DFT results

- Ta2O5 [Pmm2]: optB88-vdW average volume per atom 13 Å³/atom [lab value: Ta2O5 (Pmmm): volume 12.73 Å³/atom (diffraction)]
- zinc-blende gallium nitride, [111] axis strained uniaxially by +1.5%: MACE-MPA-0+D3(BJ) (machine-learned potential) average volume per atom 12 Å³/atom [lab value: unstrained GaN (P63mc): volume 11.52 Å³/atom (diffraction)]
- titanium niobium oxide TiNbO₄ [P4̄m2], at 1.5 GPa: PET-OMat-S (machine-learned potential) average volume per atom 10 Å³/atom
- half-Heusler YNiBi [F-43m], +1.5% biaxial strain in the (001) plane: GGA-PBEsol average volume per atom 22 Å³/atom
- AgCrSeTe [R3m], -1.5% (0001) biaxial strain: GGA-PBEsol average volume per atom 26 Å³/atom
- hexagonal-diamond germanium [P6₃/mmc]: CHGNet 0.3.0 (machine-learned potential) average volume per atom 24 Å³/atom [lab value: Ge (Fd-3m): volume 22.63 Å³/atom (298 K, diffraction)]
- cesium thallium titanium fluoride CsTlTiF₆ [P3m1]: PET-OMat-S (machine-learned potential) average volume per atom 20 Å³/atom
- TaMoC2 [P-3m1]: GGA-PBE average volume per atom 11 Å³/atom
- strontium europium titanium oxide SrEuTi₂O₆ [Fm3̄m], at 6 GPa: GGA-PBEsol average volume per atom 11 Å³/atom
- lithium vanadium gallium oxide Li₂V₃GaO₈ [P2/c]: PBE+U average volume per atom 11 Å³/atom
- WO2Cl2 [Pmc21], -3% uniaxial strain along [100]: rev-vdW-DF2 average volume per atom 23 Å³/atom
- LiCH₃S₃ [Pna2₁]: r2SCAN+D4 average volume per atom 18 Å³/atom
- hafnium tantalum carbide HfTaC₂ [P4/mmm]: PET-OMAD-S (machine-learned potential) average volume per atom 11 Å³/atom
- ScN [Fm-3m], -1% uniaxial strain along [111]: LDA average volume per atom 11 Å³/atom [lab value: unstrained ScN (Fm-3m): volume 11.46 Å³/atom (diffraction)]
- ordered Sn₀.₇₅Si₀.₂₅O₂ [R3̄], [112̄0] axis strained uniaxially by +1%: r²SCAN average volume per atom 10 Å³/atom
- hafnium zirconium nitride Hf₂Zr₅N₇ [C2/m]: PET-OMat-S (machine-learned potential) average volume per atom 12 Å³/atom
- Pt4TiSi3 [Pm], -2.4% biaxial strain in the (010) plane: MACE-MPA-0 (machine-learned potential) average volume per atom 16 Å³/atom
- yttrium lanthanum oxide YLaO₃ [P3m1]: r²SCAN average volume per atom 15 Å³/atom
- Li-Ni-Al compound LiNiAl₂ [Fm3̄m]: LDA average volume per atom 12 Å³/atom
- AgPbLaTeO₆ [F4̄3m]: MACE-MPA-0 (machine-learned potential) average volume per atom 15 Å³/atom
- PtCoOSe [R3m]: GGA-PBE average volume per atom 14 Å³/atom
- AuAlSb₄O₁₂ [P2/m]: GGA-PBE average volume per atom 12 Å³/atom
- Rh-Co compound RhCo [R3̄m], [112̄0] axis strained uniaxially by -1%: CHGNet 0.3.0 (machine-learned potential) average volume per atom 13 Å³/atom
- D022 titanium trialuminide: GGA-PBEsol average volume per atom 16 Å³/atom
- hafnium platinum telluride HfPtTe₄ [P2/m]: PBE+D3(BJ) average volume per atom 27 Å³/atom
- Fe-Pt-Pd-Ni compound FePtPdNi [P2/m], [100] axis strained uniaxially by +3%: EAM (force field) average volume per atom 13 Å³/atom
- Ir-Ni-Cu compound Ir₂NiCu [I4/mmm]: MACE-MPA-0 (machine-learned potential) average volume per atom 13 Å³/atom
- ordered GaP₀.₂₅As₀.₇₅ [R3m]: CHGNet 0.3.0 (machine-learned potential) average volume per atom 23 Å³/atom
- Sr2FeTaO6 [P4/mmm], +0.5% uniaxial strain along [100]: r²SCAN average volume per atom 13 Å³/atom [lab value: unstrained Sr2FeTaO6 (P21/c): volume 12.57 Å³/atom (diffraction)]
- indium aluminum oxide InAlO₃ [R3m]: TPSS average volume per atom 10 Å³/atom
- SrPbSn2O6 [Amm2], +1.5% uniaxial strain along [010]: GGA-PBE average volume per atom 14 Å³/atom
- iron nickel chloride FeNiCl₄ [C2/m], [010] axis strained uniaxially by -0.8%: rev-vdW-DF2 average volume per atom 20 Å³/atom